[HSE06+D3(BJ)] Janus SnSSe, +2% uniaxial strain along [11-20]: calculated band-gap energy = 1.55 eV [observed: SnSSe (alloy, P-3m1): band gap = 1.59 eV (nanostructure, diffuse reflectance)]
[WC] AuCu₅Al₂ (space group I4/mmm): calculated band-gap energy = 0.00 eV